{"compound": "Ga₃SeS", "space_group": "P2/m, No. 10", "method": "r2SCAN+SOC", "volume [Å³ per atom]": 20}
{"compound": "KNO2", "space_group": "Cm", "method": "MS-B86bl", "volume [Å³ per atom]": 21, "experimental value": "volume = 18.41 Å³/atom (diffraction)"}
{"compound": "Mg3ZnO4", "space_group": "Pm-3m", "system": "-4.5% uniaxial strain along [111]", "method": "WC", "volume [Å³ per atom]": 9}
{"compound": "NbMoPd intermetallic", "space_group": "P4/nmm, No. 129", "system": "(001) in-plane biaxial strain of +1%", "method": "TM", "volume [Å³ per atom]": 16}
{"compound": "HfPt₂S₃Se₃", "space_group": "P3m1, No. 156", "method": "r2SCAN+D3(BJ)", "volume [Å³ per atom]": 21}
{"compound": "ZrLiSi", "space_group": "P-6m2", "method": "OFR2", "volume [Å³ per atom]": 16}
{"compound": "B19 TiPd", "space_group": "Pmma, No. 51", "system": "(100) in-plane biaxial strain of +2.4%", "method": "BEEF-vdW", "volume [Å³ per atom]": 16, "experimental value": "unstrained TiPd (Pm-3m): volume = 16.08 Å³/atom (diffraction)"}
{"compound": "RbSnTe₂F", "space_group": "P2₁/m, No. 11", "method": "PET-MAD-S 1.6 (machine-learned potential)", "volume [Å³ per atom]": 31}
{"compound": "wurtzite BP", "space_group": "P63mc", "method": "GAM", "volume [Å³ per atom]": 11, "experimental value": "BP (F-43m): volume = 11.68 Å³/atom (diffraction)"}
{"compound": "CsKLi2Te2", "space_group": "P-3m1", "method": "r2SCAN-L", "remark": "doubtful: the cell isn't fully relaxed", "volume [Å³ per atom]": 33}
{"compound": "MgLiCuSnS₄", "space_group": "I-4, No. 82", "system": "(001) in-plane biaxial strain of +3%", "method": "rev-vdW-DF2", "volume [Å³ per atom]": 22}
{"compound": "Co2GaGe2", "space_group": "P-3m1", "method": "HSEsol", "volume [Å³ per atom]": 13}
{"compound": "Co₄N (tetracobalt nitride)", "space_group": "Pm-3m, No. 221", "system": "+2% [111] uniaxial strain", "method": "r2SCAN meta-GGA", "volume [Å³ per atom]": 10}
{"compound": "BaZn₂Ni intermetallic", "space_group": "R-3m, No. 166", "method": "MACE-MPA-0 (machine-learned potential)", "volume [Å³ per atom]": 24}
{"compound": "Ba₃STe₂", "space_group": "I4/mmm, No. 139", "method": "DFT-LDA", "volume [Å³ per atom]": 38}
{"compound": "ordered Mg₀.₂Zn₀.₈Se", "space_group": "R-3m, No. 166", "method": "DFT-LDA", "volume [Å³ per atom]": 19}
{"compound": "SrMg2Bi2", "space_group": "I4/mmm", "system": "-1% biaxial strain in the (001) plane", "method": "SevenNet-l3i5+D3(BJ) (machine-learned potential)", "volume [Å³ per atom]": 30}
{"compound": "cadmium mercury zinc selenide Cd₂Hg₂ZnSe₅", "space_group": "Cm, No. 8", "method": "PET-OMAD-S (machine-learned potential)", "volume [Å³ per atom]": 27}
{"compound": "L12 Pd₃Sn", "space_group": "Pm-3m, No. 221", "method": "vdW-DF3-opt2", "volume [Å³ per atom]": 16, "experimental value": "volume = 15.61 Å³/atom (diffraction)"}
{"compound": "yttrium scandium gallium nitride Y₃Sc₂GaN₆", "space_group": "P3m1, No. 156", "method": "r2SCAN meta-GGA", "volume [Å³ per atom]": 13}
{"compound": "ordered Sn₀.₁Si₀.₉", "space_group": "Imm2, No. 44", "method": "GFN1-xTB (tight binding)", "volume [Å³ per atom]": 23}
{"compound": "Nb₂IrPt₅ intermetallic", "space_group": "I4/mmm, No. 139", "system": "-3% [100] uniaxial strain", "method": "r2SCAN meta-GGA", "volume [Å³ per atom]": 15}
{"compound": "rock salt strontium sulfide", "space_group": "Fm-3m, No. 225", "method": "DFT (PBEsol)", "volume [Å³ per atom]": 27, "experimental value": "volume = 27.26 Å³/atom (diffraction)"}
{"compound": "Ag₂PbSe₂Te", "space_group": "Cmc2₁, No. 36", "method": "r2SCAN meta-GGA", "volume [Å³ per atom]": 31}
{"compound": "In₃TeSeS", "space_group": "P3m1, No. 156", "method": "r2SCAN meta-GGA", "volume [Å³ per atom]": 26}
{"compound": "ordered Ba₀.₅Sr₀.₅", "space_group": "Fd-3m, No. 227", "method": "PET-OMat-S (machine-learned potential)", "volume [Å³ per atom]": 58}
{"compound": "CdZn2S3", "space_group": "I-4m2", "method": "PET-MAD-S 1.6 (machine-learned potential)", "volume [Å³ per atom]": 21}
{"compound": "strontium calcium selenide SrCa₂Se₃", "space_group": "P-3m1, No. 164", "method": "MACE-MPA-0+D3(BJ) (machine-learned potential)", "volume [Å³ per atom]": 27}
{"compound": "Ni3Pb", "space_group": "Pm-3m", "method": "HISS", "volume [Å³ per atom]": 13}
{"compound": "NaCl-type cadmium selenide", "system": "(110) in-plane biaxial strain of -2.4%", "method": "AM05", "volume [Å³ per atom]": 22, "experimental value": "unstrained CdSe (P63mc): volume = 28.05 Å³/atom (diffraction)"}
{"compound": "sodium iridium sulfide NaIrS₂", "space_group": "P-3m1, No. 164", "method": "PET-OMAD-S (machine-learned potential)", "volume [Å³ per atom]": 18}
{"compound": "SnGe₄C", "space_group": "I-4m2, No. 119", "system": "at p = 1 GPa", "method": "SOGGA", "volume [Å³ per atom]": 20}